Computed values

At the PBE+D3(BJ) level, ZnSnO2 (space group No. 129) (2/2 superlattice) shows a ΔHf of -1.2 eV per atom.
According to PBEsol+D3(BJ), GeSSe (space group No. 156) has a cell volume per atom of 20 A^3/atom.
At the PBE level, Ga3PAs2 (space group I-4m2) shows an electron effective mass m* of 0.04 m₀.
At the r2SCAN level, antifluorite Na2O shows a cell volume per atom of 14 A^3/atom. Measurements on Na2O (Fm-3m) find a volume of 14.25 Å³/atom (diffraction).
According to SevenNet-0 (machine-learned potential), CsAgO (space group No. 63) (remark: doubtful: it relaxed to a cell whose proportions differ from the given one's by over 8%) has a cell volume per atom of 31 A^3/atom. In the lab, CsAgO (I4/m) shows a volume of 27.01 Å³/atom (diffraction).
According to HSE06@PBE, WMoSe2S2 (space group No. 156) (4/4 superlattice) has a theoretical band gap of 1.2 eV. Measurements on WMoSe2S2 (alloy, P63/mmc) find an optical gap of 1.74 eV (nanostructure, UV-Vis absorbance).
According to PBE, YNbO4 (space group P21) has a cell volume per atom of 12 A^3/atom. In the lab, YNbO4 (C2/c) shows a volume of 12.22 Å³/atom (diffraction).
According to PBEsol, HfZrTi2N2 (space group No. 6) (1/1 superlattice) has a theoretical band gap of 0.0 eV.